DFT results

Calculations on SrAgIn (Imm2) with GGA-PBEsol yield a cell volume per atom of 26 Å^3/atom. Experimentally, Cs2MgH4 (Pnma) has a volume of 23.59 Å³/atom (diffraction). Calculations on Cs2MgH4 (I4/mmm) with GGA-PBEsol yield a cell volume per atom of 19 Å^3/atom. Calculations on In3Al2SbTe6 (C2/m) with r²SCAN yield a cell volume per atom of 30 Å^3/atom. With PET-OMAD-S+D3(BJ) (machine-learned potential), we obtain for ScAgTe2 (P-3m1) a cell volume per atom of 24 Å^3/atom. Calculations on Ta2PdAu3 (P4mm) with MACE-MPA-0 (machine-learned potential) yield a cell volume per atom of 17 Å^3/atom. Calculations on ScAgF4 (P4/mmm) with r²SCAN yield a cell volume per atom of 13 Å^3/atom. With WC, we obtain for KTlI2 (R3m) (+1.5% strain applied along the [11-20] axis) a cell volume per atom of 43 Å^3/atom. Calculations on Rb4Au4Se2TeS (Imm2) (at 6 GPa) with r²SCAN yield a cell volume per atom of 27 Å^3/atom. Calculations on ZrSnPt3Se10 (P3m1) (at a pressure of 1.5 GPa) with HSE06+D3(BJ) yield a cell volume per atom of 21 Å^3/atom. With GGA-PBEsol, we obtain for Sr2AuO2I (R-3m) a cell volume per atom of 24 Å^3/atom. With HSEsol, we obtain for BePbSb2 (I-42d) ((100) in-plane biaxial strain of +1%) a cell volume per atom of 29 Å^3/atom. Calculations on VAu (P4/mmm) with r²SCAN yield a cell volume per atom of 15 Å^3/atom. When Cu3Sn (Cmcm) is measured, the volume is 14.27 Å³/atom (293 K, diffraction). Calculations on Cu3Sn (P63/mmc) with AM05 yield a cell volume per atom of 14 Å^3/atom. With HSE06, we obtain for TiPtNiZn (I-4m2) (-0.75% strain applied along the [100] axis) a cell volume per atom of 14 Å^3/atom. Calculations on CaLaAu2 (Fm-3m) with HSE12s+SOC yield a cell volume per atom of 26 Å^3/atom. Calculations on NbMo (Cmm2) with GGA-PBEsol yield a cell volume per atom of 16 Å^3/atom. With LDA, we obtain for CsGaPH (P3m1) a cell volume per atom of 22 Å^3/atom. With r²SCAN, we obtain for RbO2Cl (Cmcm) ((001) in-plane biaxial strain of +1%) a cell volume per atom of 20 Å^3/atom. With optB88-vdW, we obtain for TiNbMoCu (F-43m) ((001) in-plane biaxial strain of -0.5%) a cell volume per atom of 16 Å^3/atom. Calculations on InB3P2Sb2 (C2) with SOGGA11 yield a cell volume per atom of 18 Å^3/atom. With PET-OMAD-S (machine-learned potential), we obtain for Sr3Ag2Mg2P4 (P-3m1) ((10-10) in-plane biaxial strain of -1%) a cell volume per atom of 22 Å^3/atom. With HISS, we obtain for MoAs (P63/mmc) a cell volume per atom of 16 Å^3/atom. Calculations on MgIr3 (Imm2) ((001) in-plane biaxial strain of -0.75%) with LDA yield a cell volume per atom of 14 Å^3/atom. Calculations on Sr2MnO3 (Immm) with r²SCAN yield a cell volume per atom of 15 Å^3/atom.